Simulation summary

compound & space group & system & method & result & measured \\
\hline
NbB$_2$ (niobium boride) & P6$_3$/mmc & - & PET-OMat-S (machine-learned potential) & lowest optical phonon at the zone centre (negative if imaginary) 109.6 cm⁻¹ & - \\
ordered Si$_{0.125}$Ge$_{0.875}$ & P-4m2 & -3% uniaxial strain along [110], other dimensions held & LDA & lowest optical phonon at the zone centre (negative if imaginary) 65.09 cm⁻¹ & - \\
Th3P4-type Zr$_3$N$_4$ & - & +0.5% biaxial strain in the (110) plane & PET-OMat-S (machine-learned potential) & lowest optical phonon at the zone centre (negative if imaginary) 116.9 cm⁻¹ & - \\
sulvanite-type VCu$_3$Te$_4$ & P-43m & - & r²SCAN & lowest optical phonon at the zone centre (negative if imaginary) 64.38 cm⁻¹; mean lattice thermal conductivity at 300 K 6.343 W/(m K); mean lattice thermal conductivity at 300 K with a single isotope of each element 6.494 W/(m K) & - \\
anatase (TiO$_2$) & - & +0.8% uniaxial strain along [001] & PET-OMAD-S (machine-learned potential) & lowest optical phonon at the zone centre (negative if imaginary) 128.5 cm⁻¹; mean lattice thermal conductivity at 300 K 8.871 W/(m K); lattice thermal conductivity across the c axis at 300 K 10.61 W/(m K); lattice thermal conductivity along the c axis at 300 K 5.391 W/(m K); mean lattice thermal conductivity at 300 K with a single isotope of each element 8.896 W/(m K) & TiO2 (I41/amd): thermal conductivity = 13.9 W/(m K) (film, 345 nm, in the basal plane, 295 K, beam-offset time-domain thermoreflectance), thermal conductivity = 4.3 W/(m K) (film, 345 nm, along c, 295 K, time-domain thermoreflectance); TiO2 (anatase, I41/amd): thermal conductivity = 5.7 W/(m K) (300 nm polycrystalline sputtered film, through-thickness, electrical conductivity below 3 S/m, pulsed light heating thermoreflectance) \\
TaNiCu$_4$ intermetallic & F-43m & on the lattice of TaPtCu4 & SevenNet-l3i5 (machine-learned potential) & lowest optical phonon at the zone centre (negative if imaginary) 44.33 cm⁻¹ & - \\
CaGeTe$_2$ & R-3m & at 4 GPa & r²SCAN & lowest optical phonon at the zone centre (negative if imaginary) 75.70 cm⁻¹; mean electronic relative permittivity 12.56; long-wavelength refractive index (mean over directions) 3.545 & - \\
Ta4C3Si & Pmm2 & - & HSE & lowest optical phonon at the zone centre (negative if imaginary) 78.51 cm⁻¹ & - \\